compound	space group	measured	theory	volume per atom [Å³/atom]
PbMgSe2	Pmn21	-	DFT (LDA)	23.9
triclinic Rb6Hg3Ge4O12	P1, No. 1	-	DFT-r2SCAN	19.5
triclinic rubidium thallium indium bromide RbTlIn3Br5	P1, No. 1	-	r2SCAN+rVV10	31.6
orthorhombic lead cadmium oxide PbCd2O4	Pbam, No. 55	-	DFT-r2SCAN	13.4
monoclinic sodium copper sulfide Na3Cu4S4	P2/m, No. 10	Na3Cu4S4 (Pbam): volume = 17.96 Å³/atom (diffraction)	DFT-PBEsol	17.3
orthorhombic potassium copper phosphide KCu4P2	Cmmm, No. 65	-	DFT-r2SCAN	17.4
Ba2ThS3	P-3m1	-	DFT-PBEsol	27.6
Mg3Pt3Sn2Ge	Imm2	-	DFT-r2SCAN	20.0